DFT results

* h-Al$_{2}$Ti, under biaxial strain of -2% in the (100) plane: DFT-PBEsol atomic volume 15.1 Å³ per atom [experiment: unstrained Al2Ti (Cmmm): volume = 16.09 Å³/atom (diffraction)]
* rhombohedral LuYO$_{3}$ [R32]: DFT-r2SCAN conduction-band effective mass 0.47 m_e
* rhombohedral CrRbS$_{2}$ [R3m], under biaxial strain of -2% in the (10$\bar{1}$0) plane: DFT-r2SCAN lowest zone-center optical phonon frequency (negative if imaginary) 92.15 cm⁻¹
* tetragonal RuMo$_{2}$Ti [I4/mmm]: WC N(E) within ~0.2 eV of E$_{F}$ 0.519 states/eV per atom
* orthorhombic ordered CsNa$_{0.5}$Li$_{0.5}$Te$_{0.25}$Se$_{0.75}$ [Fmm2], at p = 6 GPa: DFT-r2SCAN atomic volume 27.4 Å³ per atom
* Rb3TlCl4 [I4/mmm], -3% biaxial strain in the (100) plane: PET-OMat-S (machine-learned potential) atomic volume 35.0 Å³ per atom
* monoclinic PtSn$_{2}$HfS$_{8}$ [C2/m], under biaxial strain of +1.5% in the (100) plane: DFT (LDA) calculated electronic band gap 0.45 eV
* orthorhombic ZrSc$_{2}$N [Immm]: PET-OMAD-S (machine-learned potential) B$_{0}$ 95 GPa
* rhombohedral ZnGeSe$_{3}$ [R$\bar{3}$]: HSE06+D3(BJ) calculated electronic band gap 0.63 eV
* orthorhombic PbZr$_{3}$ [Cmcm]: DFT-r2SCAN lowest zone-center optical phonon frequency (negative if imaginary) 74.81 cm⁻¹
* orthorhombic NbTa$_{2}$AsP$_{2}$ [Amm2]: DFT (LDA) E$_{f}$ -0.93 eV/atom
* rhombohedral CsNCO [R3m]: DFT-r2SCAN calculated minimum direct energy gap 4.935 eV